Calculated properties

PbMg4Te3Se2 in C2/m was studied in HSE06, where its calculated energy band gap equals 1.61 eV.
Cs2AlH5 in P4/mmm was studied in evGW0@r2SCAN, where its calculated energy band gap equals 4.60 eV.
Within HSE06, SnPbZn2SeTe3 in Pm is found to have a calculated energy band gap of 0.81 eV.
Hf3ZrO8 in C2/m was studied in LDA, where its calculated energy band gap equals 3.76 eV.
Within HSEsol, TiIrCu in Cmcm is found to have a calculated energy band gap of 0.00 eV.
Cd3HgSe3Te in Cm was studied in HSE03, where its calculated energy band gap equals 0.69 eV.
ScNbO4 in C2/m (+2.4% biaxial strain in the (001) plane, other dimensions held) was studied in SCAN+rVV10, where its calculated energy band gap equals 3.69 eV. Measurements on ScNbO4 (P2/c) find an optical gap of 4.8 eV (from a fit with excitons, not a Tauc plot, at room temperature, by diffuse reflectance, on a powder).
Within HISS+SOC, HfTaMo2 in P4/mmm is found to have a calculated energy band gap of 0.00 eV.
Within HSE06, Al2CS in P-4m2 is found to have a calculated energy band gap of 1.20 eV.
CsRb2MgBr5 in Immm (+1.5% biaxial strain in the (100) plane) was studied in PBEsol+D3(BJ), where its calculated energy band gap equals 3.70 eV.
Within HISS+SOC, As5P3 in P3m1 (+2% uniaxial strain along [11-20]) is found to have a calculated energy band gap of 0.00 eV.
Within HISS, HfMnAu4 in C2/m (+4.5% shear strain between [010] and [100]) is found to have a calculated energy band gap of 0.00 eV.